When YC in C2/m is calculated with r²SCAN+rVV10, from the optical spectrum, the plasma energy of the free electrons is 2.94 eV.
We ran r²SCAN, from the optical spectrum on Ti3N2 in Pnma and found that its plasma energy of the free electrons is 2.87 eV.
When Sr4TiTa3O12 in Im-3m is calculated with r²SCAN, from the optical spectrum, the plasma energy of the free electrons is 4.31 eV.
When LiPo4Te3 in P4/nmm is calculated with r²SCAN, from the optical spectrum, the plasma energy of the free electrons is 7.12 eV.
When FeCo2Si6 in P-3m1 is calculated with r²SCAN, from the optical spectrum, the plasma energy of the free electrons is 4.73 eV.
We ran r²SCAN, from the optical spectrum on Tb2Rh5P2 in P4/mmm and found that its plasma energy of the free electrons is 3.65 eV.
We ran r²SCAN+rVV10, from the optical spectrum on SiC2 in Pbam and found that its plasma energy of the free electrons is 3.23 eV.
When Mg2Pd2GeTe in P-4m2 is calculated with r²SCAN+rVV10, from the optical spectrum, the plasma energy of the free electrons is 4.93 eV.
We ran r²SCAN, from the optical spectrum on Li5SiSb4 in P4/m and found that its plasma energy of the free electrons is 7.12 eV.
When Ba2Pd in P-3m1 is calculated with r²SCAN, from the optical spectrum, the plasma energy of the free electrons is 2.38 eV.
When Ba2ZrWO6 in Fm-3m is calculated with r²SCAN, from the optical spectrum, the plasma energy of the free electrons is 2.43 eV.
When cubic BaNbO3 is calculated with r²SCAN, from the optical spectrum, the plasma energy of the free electrons is 4.67 eV.
When Sr2FeTiO6 in Fm-3m is calculated with r²SCAN, from the optical spectrum, the plasma energy of the free electrons is 2.64 eV.
When Li6GeSbSe2 in I4/mmm is calculated with r²SCAN, from the optical spectrum, the plasma energy of the free electrons is 5.03 eV.
We ran r²SCAN, from the optical spectrum on MgHf2S4 in Fd-3m and found that its plasma energy of the free electrons is 3.39 eV.
When La4Mg2P3S2 in P-3m1 is calculated with r²SCAN+rVV10, from the optical spectrum, the plasma energy of the free electrons is 3.08 eV.
Experiment gives CuS (P63/mmc) a plasma energy of 4.5 eV (nanostructure, Drude fit). We ran r²SCAN, from the optical spectrum on covellite CuS and found that its plasma energy of the free electrons is 3.42 eV.
We ran r²SCAN, from the optical spectrum on Cu13Al2SnS16 in I-42m and found that its plasma energy of the free electrons is 2.68 eV.
When InGaVO4 in R3m is calculated with r²SCAN, from the optical spectrum, the plasma energy of the free electrons is 3.14 eV.
We ran r²SCAN, from the optical spectrum on Ba4Ir6O19 in I23 (wavelength: 633, thickness: 10) and found that its plasma energy of the free electrons is 0.93 eV.
We ran r²SCAN, from the optical spectrum on Si15C16P in I-43m and found that its plasma energy of the free electrons is 3.14 eV.
We ran r²SCAN, from the optical spectrum on Li5CaLaTe2 in P4/nmm and found that its plasma energy of the free electrons is 2.34 eV.
We ran r²SCAN, from the optical spectrum on MgCuSn in F-43m and found that its plasma energy of the free electrons is 7.10 eV.
We ran r²SCAN, from the optical spectrum on Ta3SiC in Cmcm and found that its plasma energy of the free electrons is 3.93 eV.
When Ba4PbBi2SnO12 in R-3 is calculated with r²SCAN, from the optical spectrum, the plasma energy of the free electrons is 2.83 eV.
We ran PBEsol, from the optical spectrum on LiCuSi in Pnma (wavelength: 532, thickness: 10) and found that its plasma energy of the free electrons is 5.15 eV.
We ran r²SCAN, from the optical spectrum on MgCu2 in P63/mmc and found that its plasma energy of the free electrons is 7.09 eV.
When Fe2Pd3 in Cmcm is calculated with r²SCAN, from the optical spectrum, the plasma energy of the free electrons is 5.49 eV.
We ran r²SCAN, from the optical spectrum on Mg23Sb3N3 in P4mm (wavelength: 800, thickness: 10) and found that its plasma energy of the free electrons is 4.01 eV.
When RbO2 in I4/mmm is calculated with r²SCAN+rVV10, from the optical spectrum, the plasma energy of the free electrons is 0.83 eV.
We ran r²SCAN+rVV10, from the optical spectrum on Sc2ZrN3 in Immm and found that its plasma energy of the free electrons is 5.66 eV.
When Bi2GaO6 in P4_2/mnm is calculated with r²SCAN, from the optical spectrum, the plasma energy of the free electrons is 2.62 eV.